Compound & Space group & Case & Method & Remark & Result & observed \\
\hline
MgZn2Te3 & P3m1 & - & PBEsol & - & mean electron effective mass 0.11 electron masses & - \\
PbZrO3 & Amm2 & at 3 GPa & PBEsol & - & lattice constant a 4.088 Å; lattice constant b 5.832 Å; lattice constant c 5.937 Å; density 8.127 g/cm³; mean distance to the nearest neighbour 2.086 Å; shortest distance from Zr to its first shell of neighbours 2.005 Å & PbZrO3 (Pbam) at ambient pressure: density 8.3 g/cm³; PbZrO3 (Amm2): a = 4.134, b = 5.89, c = 5.897 Å (diffraction, on the paper's own axes) \\
YNbO4 & P-4m2 & - & r²SCAN & without LO-TO splitting & highest zone-center phonon frequency 659 cm⁻¹ & YNbO4 (M fergusonite (monoclinic), C2/c): highest zone-centre phonon 815 cm⁻¹ (powder, Raman-active modes only, Raman spectroscopy) \\
Na4AuCuP2 & C2/m & - & SevenNet-0 (machine-learned potential) & - & shear modulus (Hill average) 14.58 GPa; Young's modulus (Hill average) 38.65 GPa & - \\
ZrSi3O8 & Cmmm & - & LDA & - & shear modulus (Hill average) 159.9 GPa; Young's modulus (Hill average) 402.6 GPa; Poisson's ratio (Hill average) 0.259; longitudinal speed of sound in a polycrystal 10.16 km/s; transverse speed of sound in a polycrystal 5.795 km/s & - \\
TaW6 & C2/m & - & PBEsol & - & computed band gap 0.00 eV & - \\
Hf3N4 & I-43d & - & GLLB-SC & - & mean electron effective mass 0.60 electron masses & - \\
Ti2MoIrSi4 & Pm & (001) biaxial strain, ε = -4.5% & PBE & doubtful: the average over energy may be far from the value at the Fermi level itself, and can even change the other way & density of states within about 0.2 eV of the Fermi level 0.487 states/eV per atom & - \\
SnO & Cmce & - & rev-vdW-DF2 & - & volume 18.0 Å³ per atom & SnO (P4/nmm): volume 17.48 Å³/atom (diffraction) \\
Ag3AuIn4N4I4 & C2 & uniaxial strain ε = -1.2% along [010] & PET-OMat-S (machine-learned potential) & - & energy relative to the unstrained cell 0.451 meV/atom; uniaxial stress, positive in tension -0.480 GPa & - \\
Ga2AlBP4 & Pm & -1.5% biaxial strain in the (001) plane & PBEsol & - & volume 17.4 Å³ per atom & - \\
Li3LaBi2 & P-3m1 & (0001) biaxial strain, ε = -2% & PBE+D3(BJ) & - & energy relative to the unstrained cell 5.731 meV/atom; mean in-plane stress, positive in tension -2.006 GPa & - \\